Simulation summary

At the r2SCAN meta-GGA level, Pt2ZnGa (#123) shows a nearest neighbours (Pt–Ga) of 2.69 Å and a nearest neighbours (Pt–Zn) of 2.69 Å.
At the r2SCAN+U+rVV10 level, PbMn5Br12 (#12) shows a hole mass within layers of 2.3 m_e, a hole density of states mass of 4.1 m_e, an effective density of valence states at 300 K of 2.1e+20 per cm³, a distance to the next valence band of its spin of 0.01 eV and a distance to the valence top of the other spin of 0.09 eV.
At the HSE06 hybrid DFT level, Sr2Mn3Bi2O2 (#139) shows a theoretical least direct gap of 0.22 eV.
According to r2SCAN meta-GGA, TiTa8Nb2 (#12) has a field gradient Vzz (Ti) of 0.17 ×10²¹ V/m², a field gradient's asymmetry (Ti) of 0.72, a quadrupole coupling size (Ti) of 0.991 MHz, a highest NQR line (Ti) of 0.201 MHz, a field gradient Vzz (Nb) of -2.32 ×10²¹ V/m² and a field gradient's asymmetry (Nb) of 0.41.
At the r2SCAN meta-GGA level, Sr3Ge5 (#63) shows a volume of 25.8 Å³/atom.
According to r2SCAN shifted to the HSE06 gap, LiHo3Ge2O8F2 (#15) (remark: 4f levels left out) has an onset of direct absorption at 1 per μm of 6.24 eV, a theoretical onset above band gap of 0.06 eV, an onset of direct absorption at 10 per μm of 6.99 eV, a direct absorption at 589 nm of 0.00 per μm and an efficiency of an ideal solar cell 0.5 μm thick by direct absorption of 0.0 %.
According to r2SCAN+U+rVV10, Cs6Fe3Br14 (#1) has a hole mass (along a) of 9.4 m_e.
According to r2SCAN meta-GGA, Zr2(PO4)2(SO4) (#9) has a nearest neighbours (S–O) of 1.46 Å, a nearest neighbours (P–O) of 1.52 Å and a nearest neighbours (Zr–O) of 2.00 Å.
According to r2SCAN meta-GGA, Pd12SiBi3 (#123) has a states at Fermi level with spin-orbit coupling of 0.64 per eV per atom.
At the r2SCAN+rVV10 level, CsLiPbCl4 (#11) shows an electrons per atom (filled shells, Cs 5p) of 6.0, a band centre from the valence band top (filled shells, Cs 5p) of -6.38 eV, an electrons per atom (filled shells, Pb 6s) of 2.0, a band centre from the valence band top (filled shells, Pb 6s) of -5.78 eV, an electrons per atom (filled shells, Pb 6p) of 1.2 and an electrons per atom (filled shells, Cl 3p) of 5.6.
According to r2SCAN meta-GGA, MgRhCuIn (F-43m) has an electrons per atom (filled shells, Rh 4d) of 8.7, a band centre from the Fermi level (filled shells, Rh 4d) of -2.24 eV, an electrons per atom (filled shells, Cu 3d) of 9.8, a band centre from the Fermi level (filled shells, Cu 3d) of -3.30 eV, an electrons per atom (filled shells, In 5s) of 1.3 and a band centre from the Fermi level (filled shells, In 5s) of -6.63 eV.
At the r2SCAN meta-GGA level, La2FeNiSi4 (#38) (remark: metallic, and in good metals electrons carry most of the heat) shows a bulk over shear modulus of 1.51, a longitudinal sound speed of 5.86 km/s, a transverse sound speed of 3.48 km/s, a mean sound speed of 3.85 km/s, a Debye temperature of 435 K and a minimum lattice thermal conductivity of 1.0 W/(m K).
According to r2SCAN shifted to the HSE06 gap, CaAl3AmO7 (P21) has a refractive index at long wavelengths of 1.71, an electronic permittivity of 2.91, a refractive index at 589 nm of 1.73, a birefringence at long wavelengths of 0.023, a birefringence at 589 nm of 0.033 and a Abbe number of 47.
At the r2SCAN meta-GGA level, Pd3Cd2In2 (R-3m) shows an absorption of a small sphere in water (400 to 700 nm) of 31 μm²/μm³ and an absorption of a small sphere in water (700 to 1350 nm) of 2.3 μm²/μm³.
Measurements on Cu2(AsO4)Cl (P21/m) find a volume of 13.96 Å³/atom (diffraction). According to r2SCAN+U, Cu2(AsO4)Cl (#11) has a volume of 14.0 Å³/atom.
At the r2SCAN meta-GGA level, Sc8IrPd2 (#12) shows a wavelength (dip in reflectance) of 410 nm and a reflectance (dip in reflectance) of 38 %.
According to r2SCAN+rVV10, Cs3Li2YBr9 (P-3m1) has a magnetisation of 0.024 T and a spin polarisation at Fermi level of -65 %.
At the r2SCAN meta-GGA level, SrMgAu2Zn (I-4m2) (remark: metallic, and in good metals electrons carry most of the heat) shows a bulk over shear modulus of 3.30, a longitudinal sound speed of 3.24 km/s, a transverse sound speed of 1.50 km/s, a mean sound speed of 1.69 km/s, a Debye temperature of 179 K and a minimum lattice thermal conductivity of 0.44 W/(m K).
At the r2SCAN+rVV10 shifted to the HSE06 gap level, Rb3NaAu2P2 (#6) shows a refractive index at long wavelengths of 2.67, an electronic permittivity of 7.11, a refractive index at 589 nm of 3.50, a birefringence at long wavelengths of 0.635, a birefringence at 589 nm of 1.550 and an onset of direct absorption at 1 per μm of 1.59 eV.
According to r2SCAN meta-GGA, Pd3Sb (#59) has a permittivity at 633 nm (ε1) of -3.6 and a permittivity at 633 nm (ε2) of 16.
At the r2SCAN meta-GGA level, YbAl3CmO7 (Cmm2) shows a sizes of spin moments (with spin-orbit coupling, Cm) of 6.26 μB.
At the r2SCAN+U level, K2TlPuF6 (P21/c) shows an electrons per atom (filled shells, K 3p) of 6.0, a band centre from the valence band top (filled shells, K 3p) of -13.81 eV, an electrons per atom (filled shells, Tl 6s) of 1.8, a band centre from the valence band top (filled shells, Tl 6s) of -4.83 eV, an electrons per atom (filled shells, Tl 6p) of 0.4 and a band centre from the valence band top (filled shells, Tl 6p) of -5.49 eV.
According to r2SCAN meta-GGA, Ca2Pd6InB (#12) has a reflectance (450 nm) of 56 %, a reflectance (550 nm) of 57 %, a reflectance (633 nm) of 57 % and a reflectance (650 nm) of 55 %.
At the r2SCAN meta-GGA level, Sr2CuGa3Al4 (#115) shows a plasma frequency of 4.21 eV, a rms Fermi velocity of 6.96 ×10⁵ m/s, a resistivity times mean free path of 20.6 ×10⁻¹⁶ Ω m², a lowest plasma frequency of 2.22 eV, a highest plasma frequency of 4.91 eV and a resistivity times mean free path along best axis of 15.8 ×10⁻¹⁶ Ω m².